alpha-SnSe (space group Pnma); DFT-LDA; average volume per atom: 25.9 Å3/atom; vs experiment: SnSe (Fm-3m): volume = 27.27 Å³/atom (diffraction)
HfTiNb2C2N2 (space group No. 156), 1/1 SL; r2SCAN+rVV10; average volume per atom: 10.9 Å3/atom
MnFe3Ni3Co (space group No. 25), 2/2 SL; MEAM (force field); average volume per atom: 11.5 Å3/atom
Sc2AlGaN4 (space group No. 10), 2/2 SL; DFT (PBEsol); average volume per atom: 10.1 Å3/atom
HfZrS2SeTe (space group No. 6), 2/2 SL; r2SCAN+D3(BJ); average volume per atom: 25.5 Å3/atom
ordered Mg0.5Zn0.5O (space group No. 156), 1/1 SL; DFT (PBE); average volume per atom: 12.3 Å3/atom
RbO (space group No. 71); MACE-MPA-0+D3(BJ) (machine-learned potential); average volume per atom: 22.3 Å3/atom
LaRhAs (space group No. 109); PET-OMat-S (machine-learned potential); average volume per atom: 22.3 Å3/atom; vs experiment: volume = 21.84 Å³/atom (diffraction)
Li4Cu2GeSb (space group P-4m2), 2 + 2 superlattice; DFT (PBE); average volume per atom: 14.6 Å3/atom
MnP-type PdSi; MACE-MPA-0 (machine-learned potential); average volume per atom: 14.7 Å3/atom; vs experiment: volume = 14.65 Å³/atom (diffraction)
Cs2MgCdBr6 (space group No. 164), 1/1 SL; PET-MAD-S 1.6+D3(BJ) (machine-learned potential); average volume per atom: 32.9 Å3/atom
La2AlGaO6 (space group No. 123), 1/1 SL; DFT (PBEsol); average volume per atom: 11.1 Å3/atom
C15 SrPt2; r2SCAN meta-GGA; average volume per atom: 20.0 Å3/atom
D0a NbNi3; SCAN; average volume per atom: 11.9 Å3/atom; vs experiment: volume = 12.44 Å³/atom (diffraction)
Ag2Ga2SeSTe2 (space group P3m1), 1 + 1 superlattice; DFT (PBEsol); average volume per atom: 21.3 Å3/atom
ordered Mg0.5Zn0.5Te (space group No. 156); DFT (PBEsol); average volume per atom: 30.5 Å3/atom
CoCuAs2P2 (space group P-1), 2 + 2 superlattice; DFT (PBE); average volume per atom: 16.1 Å3/atom
W6ReMo (space group No. 10), 2/2 SL; DFT (PBEsol); average volume per atom: 15.5 Å3/atom
CeYCu2Zn2P4 (space group No. 6), 1/1 SL; DFT (PBE); average volume per atom: 18.3 Å3/atom
ZrSnSe4 (space group No. 156); DFT-LDA; average volume per atom: 24.7 Å3/atom
TaSnS2 (space group P63/mmc); DFT (PBEsol); average volume per atom: 20.4 Å3/atom; vs experiment: volume = 20.49 Å³/atom (diffraction)
SrMg2Bi2 (space group No. 164); MACE-MPA-0 (machine-learned potential); average volume per atom: 32.6 Å3/atom
ordered In0.75Al0.25P (space group No. 38); DFT (PBE); average volume per atom: 24.9 Å3/atom
α-FeSO4; PBE+U; average volume per atom: 11.8 Å3/atom; vs experiment: FeSO4 (Pnma): volume = 11.81 Å³/atom (293 K, diffraction)